Calculated properties

1. Al1 N5 Sc4 (space group Immm, #71), (010) surface, 8.9 Å slab: RPBE ionisation energy 3.26 eV
2. Br1 P1 Zn2 (space group P3m1, #156), nanosheet, 1 monolayer: hybrid DFT (HSE06) calculated direct gap Eg,dir 1.209 eV
3. Ta2ReMoS8 (space group Cm): DFT (PBE) (remark: doubtful: it includes the strain energy of another functional's geometry) E_f -1.00 eV atom⁻¹
4. lanthanum yttrium oxide (space group P3m1, #156), (11-20) surface, 7.6 Å slab: BLYP (remark: doubtful: it includes the strain energy of another functional's geometry) surface energy per unit area 0.90 J/m2
5. Pd1 Pt1 Si2 (space group Pmn2_1, #31): DFT (r2SCAN) DOS near EF (about ±0.4 eV) 0.251 states/eV per atom
6. Ge1 O8 Si3 (space group C2, #5): DFT (PBEsol) (remark: doubtful) cell parameter along the c axis 6.957 angstrom
7. Ge2 Se1 Sn1 Te2 (space group P3m1, #156), Sb incorporated on the Ge sublattice (next to 6 Te), 1 in every 8 substituted: DFT-LDA substitution energy 0.62 eV
8. Al3 Ga1 N4 (space group Pmn2_1, #31): PBE0@PBE calculated Eg 5.40 eV; vs observed: Al3 Ga1 N4 (alloy, P63mc): band gap 5.2 eV (film, doped, 295 K, photoluminescence)